First-principles data

hybrid DFT (HSE06) predicts that the Ta-Ti-W compound TaTiW₂ in No. 225 has a volume per atom of 16.3 Å^3/atom.
DFT-PBEsol gives CaC2-type SrC₂ a volume per atom of 18.5 Å^3/atom. In the lab, SrC2 (I4/mmm) shows a volume of 19.09 Å³/atom (diffraction).
vdW-DF-cx gives the yttrium nitride Y₂N in No. 141 a volume per atom of 20.2 Å^3/atom.
PET-OMAD-S (machine-learned potential) predicts that ordered Si₀.₅Ge₀.₁₂₅Sn₀.₃₇₅ in No. 25 (at p = 2 GPa) has a volume per atom of 24.5 Å^3/atom.
PET-OMat-S (machine-learned potential) predicts that GaAl₂BP₄ in No. 160 has a volume per atom of 18.5 Å^3/atom.
DFT (LDA) predicts that cubic diamond (C) (-1.2% [111] uniaxial strain) has a volume per atom of 5.4 Å^3/atom. In experiments on unstrained C (Fd-3m), the volume is 5.67 Å³/atom (diffraction).
MACE-MPA-0+D3(BJ) (machine-learned potential) gives CuV2O6 in P-1 a volume per atom of 12.3 Å^3/atom.
PET-MAD-S 1.6 (machine-learned potential) gives ordered Mg₀.₅Zn₀.₅O in No. 65 ((001)-plane biaxial strain: -0.5%) a volume per atom of 12.3 Å^3/atom.
r2SCAN+SOC gives InGaS₂Se in No. 8 ((001)-plane biaxial strain: +2.25%) a volume per atom of 25.9 Å^3/atom.
optPBE-vdW gives In₃Ga₂PAs₄ in No. 44 a volume per atom of 26.9 Å^3/atom.
N12 predicts that Mg2CdZnO4 in R-3m (at 15 GPa) has a volume per atom of 9.4 Å^3/atom.
PET-OMat-S+D3(BJ) (machine-learned potential) gives InAl6P4Sb3 in Cm a volume per atom of 24.2 Å^3/atom.
HSEsol predicts that the magnesium cadmium zinc sulfide MgCd₂Zn₂S₅ in No. 44 ((001)-plane biaxial strain: -1%) has a volume per atom of 21.8 Å^3/atom.
BEEF-vdW predicts that SrRuTeO6 in P312 has a volume per atom of 14.8 Å^3/atom.
GFN1-xTB (tight binding) gives Zr₃S₅Te in No. 156 (at p = 6 GPa) (remark: doubtful: it relaxed to a cell whose proportions differ from the given one's by over 8%) a volume per atom of 20.3 Å^3/atom.
vdW-DF-cx predicts that vacancy-ordered double perovskite Rb₂SnCl₆ has a volume per atom of 28.7 Å^3/atom. Experimentally, it has a volume of 28.94 Å³/atom (diffraction).
vdW-DF2 predicts that the tantalum tungsten nitride Ta₂WN₃ in No. 155 has a volume per atom of 11.4 Å^3/atom.
PET-MAD-S 1.6 (machine-learned potential) gives the barium gallium oxide Ba₃Ga₂O₆ in No. 139 a volume per atom of 15.5 Å^3/atom.
DFT (r2SCAN) predicts that CdZnSSe in R3m (-4.5% uniaxial strain along [0001]) has a volume per atom of 23.6 Å^3/atom.
OFR2 predicts that CsNaLiAs in R3m has a volume per atom of 31.7 Å^3/atom.
DFT-PBEsol predicts that the cadmium selenide CdSe in No. 152 (remark: doubtful: the cell's symmetry or starting geometry may have kept it from a lower structure) has a volume per atom of 24.9 Å^3/atom. As measured, CdSe (P63mc) has a volume of 28.05 Å³/atom (diffraction).
HSEsol+SOC predicts that La2Pd2GeAs in P-6m2 (at 2 GPa) has a volume per atom of 21.7 Å^3/atom.
SevenNet-l3i5 (machine-learned potential) predicts that Si₃C in No. 160 (at p = 5 GPa) has a volume per atom of 14.2 Å^3/atom.
DFT-PBEsol gives the sodium thallium indium iodide Na₂TlInI₄ in No. 10 a volume per atom of 36.7 Å^3/atom.
PET-OMat-S (machine-learned potential) gives the nickel platinum silver oxide NiPtAg₂O₄ in No. 10 (-1.5% [010] uniaxial strain) a volume per atom of 13.3 Å^3/atom.
hybrid DFT (HSE06) predicts that Cd₃ZnSe₂Te₂ in No. 160 has a volume per atom of 30.5 Å^3/atom.
DFT-PBEsol predicts that the lead oxide PbO₂ in No. 62 has a volume per atom of 13.4 Å^3/atom. Experiment gives PbO2 (P42/mnm) a volume of 13.88 Å³/atom (diffraction).
r2SCAN+rVV10 gives ordered MoSe₁.₇₅S₀.₂₅ in No. 8 a volume per atom of 20.9 Å^3/atom.
r2SCAN+rVV10 gives MoWSe₂Te₂ in No. 156 a volume per atom of 23.1 Å^3/atom.
DFT-PBEsol predicts that the Zr-Ti-Pd compound ZrTiPd in No. 129 has a volume per atom of 17.5 Å^3/atom.
DFT (r2SCAN) gives InGaAl3P5 in Imm2 (+0.5% biaxial strain in the (001) plane) a volume per atom of 21.6 Å^3/atom.
r2SCAN+rVV10 predicts that Ga5NP4 in Imm2 has a volume per atom of 18.0 Å^3/atom.